DFT results

sphalerite ZnSe
functional: DFT-PBEsol
mean atomic volume: 22.4 A^3/atom
observed: volume = 22.76 Å³/atom (diffraction)

CsGeI3 [P4/mbm]
functional: revPBE+D3(BJ)
mean atomic volume: 41.8 A^3/atom
observed: CsGeI3 (R3m): volume = 42.79 Å³/atom (293 K, diffraction)

GaScAl₂O₆ [R3]
functional: SevenNet-0 (machine-learned potential)
mean atomic volume: 9.8 A^3/atom

SnGe₂N₄ [P2₁/m]
functional: DFT-PBEsol
mean atomic volume: 13.7 A^3/atom

InGaTe5 [I-4]
functional: PET-MAD-S 1.6 (machine-learned potential)
mean atomic volume: 34.2 A^3/atom

ferroelectric LiTaO₃ [R3c]
functional: DFT-PBE
mean atomic volume: 10.9 A^3/atom
observed: volume = 10.57 Å³/atom (293 K, diffraction)

ZrSnSe2Te2 [P2/m]
functional: PBE+D3(BJ)
mean atomic volume: 28.6 A^3/atom

reidite (ZrSiO₄)
functional: DFT-PBE
mean atomic volume: 10.1 A^3/atom
observed: volume = 9.81 Å³/atom (diffraction)